* ordered Hf0.5Ti0.5Si (Pmc2_1), +1.5% biaxial strain parallel to (001): DFT (LDA) volume per atom 15.6 Å³ per atom
* K2Zn6O7 (P4_2/mnm), +0.75% biaxial strain parallel to (100): DFT (r2SCAN) volume per atom 13.2 Å³ per atom [experiment: unstrained K2Zn6O7 (P42nm): volume = 13.20 Å³/atom (diffraction)]
* HfZrO4 (Pc), at 5 GPa: DFT (PBE) volume per atom 11.4 Å³ per atom
* α-quartz silica: DFT (PBEsol) volume per atom 12.8 Å³ per atom [experiment: volume = 12.56 Å³/atom (diffraction)]
* Pd2BiSn (P-6m2): DFT (PBE) volume per atom 22.0 Å³ per atom
* VNi3Si4 (Pm): DFT (PBEsol) volume per atom 12.1 Å³ per atom
* InAlSe3 (R-3c): DFT (PBE) volume per atom 23.6 Å³ per atom
* MgGd2Al3 (P6_3/mmc): PBE+U volume per atom 22.0 Å³ per atom
* NiAgAl3 (P3m1): DFT (LDA) volume per atom 14.9 Å³ per atom
* Y2PtZn (P4/mmm), +0.5% biaxial strain in the (001) plane: BLYP volume per atom 22.8 Å³ per atom
* PtNiSi2 (Pmc2_1): DFT (LDA) volume per atom 13.1 Å³ per atom
* BePbAs2 (R3m), [11-20] axis strained uniaxially by -3.6%: PET-OMAD-S (machine-learned potential) volume per atom 22.6 Å³ per atom
* HfWAlC (P-6m2), at 8 GPa: DFT (PBEsol) volume per atom 13.9 Å³ per atom
* In5P3As2 (R3m): PET-OMat-S (machine-learned potential) volume per atom 27.7 Å³ per atom
* AuCuO2 (R-3m): DFT (PBEsol) volume per atom 14.0 Å³ per atom
* Sn3S2Se (I4/mmm): DFT (PBEsol) volume per atom 24.5 Å³ per atom
* CuPt-ordered InP0.5As0.5, [0001] axis strained uniaxially by +0.5%: DFT (PBEsol) volume per atom 26.9 Å³ per atom
* zinc-blende cobalt mononitride, [111] axis strained uniaxially by -3.6%: DFT (r2SCAN) volume per atom 9.3 Å³ per atom
* ordered Na2Mg0.5Cd0.5 (I422): WC volume per atom 30.7 Å³ per atom
* GaAl2P2Sb (Imm2): vdW-DF volume per atom 24.7 Å³ per atom
* cubic germanium telluride, -3% biaxial strain parallel to (001): DFT (PBE) volume per atom 26.0 Å³ per atom [experiment: unstrained GeTe (Fm-3m): volume = 27.16 Å³/atom (diffraction)]
* AlTaNbMo3 (Cmm2): DFT (LDA) volume per atom 15.6 Å³ per atom
* anatase TiO2 (I41/amd), at 3 GPa: DFT (PBE) volume per atom 11.5 Å³ per atom [experiment: TiO2 (I41/amd) at ambient pressure: volume = 12.01 Å³/atom (diffraction)]
* tetragonal perovskite barium titanate: PET-OMat-S (machine-learned potential) volume per atom 13.5 Å³ per atom [experiment: volume = 12.86 Å³/atom (diffraction)]